crystal	space group	system	experiment	method	remark	result
lutetium monosulfide	F4̄3m	-	-	PBE+D3	-	bulk modulus 68 GPa
dichromium triselenide	R3̄	uniaxially strained by +2.25% along [0001]	unstrained Cr2Se3 (R-3): ordered moment 2.6 μB (for Cr, 6.5 K, quoted from the magnetic structure study of Adachi et al.)	SCAN	-	largest spin moment on one atom 2.881 μB
hafnium zirconium selenide (HfZrSe₄)	Pc	+2% biaxial (010) strain at constant perpendicular cell length	-	DFT-PBE	-	mean distance to the nearest neighbour 2.670 Å; shortest distance from Zr to its first shell of neighbours 2.615 Å; longest distance from Zr to its first shell of neighbours 2.905 Å
Nowotny–Juza LiMgAs	-	-	-	DFT-PBEsol	-	computed smallest direct gap 1.532 eV
manganese cobalt boride (MnCoB₂)	P2₁/m	-	-	MACE-MPA-0 (machine-learned potential)	not the ground state; without LO-TO splitting	highest zone-center phonon 702 cm⁻¹
yttrium gallium aluminum nitride (YGa₃Al₂N₆)	P3m1	-	-	PET-OMAD-S (machine-learned potential)	-	volume 12 Å³ per atom
Co-Fe compound CoFe	Pm3̄m	-	ordered moment 2.9 μB (for Fe, ordered alloy, neutron diffraction and magnetometer)	DFT-PBE	doubtful	density of states within about 0.2 eV of the Fermi level 3.033 states/eV per atom; mean Fermi velocity 1.766 10⁵ m/s; largest spin moment on one atom 0.991 μB
LiBr	Pm-3m	-	LiBr (Fm-3m): formation enthalpy -1.815 eV/atom (298 K, thermochemical tables)	SevenNet-0+D3(BJ) (machine-learned potential)	-	formation energy -1.5 eV per atom
NbTaSi4	F222	-	-	PET-OMAD-S (machine-learned potential)	-	lowest optical phonon at the zone centre (negative if imaginary) 157.8 cm⁻¹
TaSi₃CGe₃	Cm	-	-	GFN1-xTB (tight binding)	-	density of states within about 0.2 eV of the Fermi level 0.748 states/eV per atom; shear modulus (Hill average) 20.46 GPa; Young's modulus (Hill average) 56.74 GPa
platinum mercury oxide (Pt₃HgO₆)	Cmmm	-	-	rSCAN	-	volume 12 Å³ per atom
Nb2CrCo3	P63/mmc	-	-	DFT-PBEsol	-	density of states within about 0.4 eV of the Fermi level 1.237 states/eV per atom
Pb2SnTiO6	Pmm2	-	-	DFT-PBE	-	formation energy -1.8 eV per atom
gallium aluminum arsenide (Ga₅AlAs₆)	R3	-	-	PET-OMat-S (machine-learned potential)	-	volume 24 Å³ per atom
HfSeTe	P6̄m2	(0001)-plane biaxial strain: -1%	-	r2SCAN+rVV10	-	computed band gap 0.0 eV
niobium chromium carbide (NbCr₂C₃)	P6̄2m	under 10 GPa	-	DFT-r2SCAN	-	lattice constant a 4.845 Å; lattice constant c 2.687 Å; density 7.080 g/cm³; mean distance to the nearest neighbour 2.080 Å; mean distance from the Cr site to its 6 nearest neighbours 2.058 Å
ferroelectric orthorhombic hafnia	-	uniaxially strained by +0.8% along [100]	-	PET-OMat-S (machine-learned potential)	-	energy relative to the unstrained cell 0.645 meV/atom; uniaxial stress, positive in tension 2.265 GPa
PbSnSTe	R3m	under 1 GPa	-	DFT-PBE	-	volume 29 Å³ per atom
WSSe	-	2D slab	-	GFN1-xTB (tight binding)	-	mean in-plane Young's modulus of the sheet 110.5 N/m
tetragonal Ru₂Ge₃	-	-	a = 5.709 Å (tetragonal Ru2Si3 type, x-ray diffraction); Ru2Ge3 (orthorhombic Ru2Ge3 type, Pbcn): density 9.23 g/cm³ (X-ray density)	DFT-PBEsol	-	density 9.278 g/cm³; mean distance to the nearest neighbour 2.400 Å; lattice constant a 5.709 Å; lattice constant c 9.224 Å; mean distance from the Ge site to its first shell of neighbours 2.462 Å
AuInAl	F-43m	-	-	DFT-PBE	-	density 8.696 g/cm³; mean distance to the nearest neighbour 2.759 Å; lattice constant a 6.372 Å; mean distance from the In site to its 4 nearest neighbours 2.759 Å
copper indium aluminum oxide (Cu₂InAlO₄)	P3̄m1	(0001)-plane biaxial strain: +1.6%	-	HSE03	-	computed band gap 1.8 eV
Fe	I4/mmm	-	Fe (γ (fcc)): ordered moment 0.7 μB (for Fe, precipitates in fcc copper, 1.5-4.6 K, neutron diffraction)	WC+SOC	-	density of states within about 0.4 eV of the Fermi level 1.304 states/eV per atom; largest spin moment on one atom 1.517 μB
barium titanium tin oxide (Ba₂TiSnO₆)	P4/mmm	-	-	SCAN	-	computed band gap 2.8 eV